{"formula": "cotunnite-type CaH2", "measured": "volume 11.98 Å³/atom (diffraction)", "xc": "SevenNet-l3i5+D3(BJ) (machine-learned potential)", "cell volume per atom [Å³/atom]": 11.4}
{"formula": "HfFe4Ge6", "sg": "I-42m", "xc": "PBEsol", "cell volume per atom [Å³/atom]": 14.4}
{"formula": "In2Al2SSe3", "sg": "Pm", "xc": "PBEsol+D3(BJ)", "cell volume per atom [Å³/atom]": 25.0}
{"formula": "Nb", "sg": "Im-3m", "measured": "volume 17.98 Å³/atom (diffraction)", "xc": "r2SCAN", "cell volume per atom [Å³/atom]": 18.0}
{"formula": "MgZrAuIn", "sg": "F-43m", "xc": "PET-OMat-S (machine-learned potential)", "cell volume per atom [Å³/atom]": 20.6}
{"formula": "Mo2NiPd11Zn2", "sg": "I4/mmm", "xc": "BEEF-vdW", "cell volume per atom [Å³/atom]": 15.1}
{"formula": "Ni4CuRhAl8", "sg": "Cmmm", "xc": "HSE06", "cell volume per atom [Å³/atom]": 13.8}
{"formula": "Rh3Pd", "sg": "P4/mmm", "xc": "PET-OMat-S (machine-learned potential)", "cell volume per atom [Å³/atom]": 14.4}
{"formula": "CsICl6", "sg": "R-3m", "xc": "PBEsol", "cell volume per atom [Å³/atom]": 32.0}
{"formula": "Co3AlSi5", "sg": "C2/c", "xc": "PET-OMat-S (machine-learned potential)", "cell volume per atom [Å³/atom]": 13.3}
{"formula": "Ba6Mg6As5PH6", "sg": "P31m", "xc": "PBEsol", "cell volume per atom [Å³/atom]": 21.2}
{"formula": "TiGeO4", "sg": "I-4m2", "xc": "MACE-MPA-0 (machine-learned potential)", "cell volume per atom [Å³/atom]": 11.4}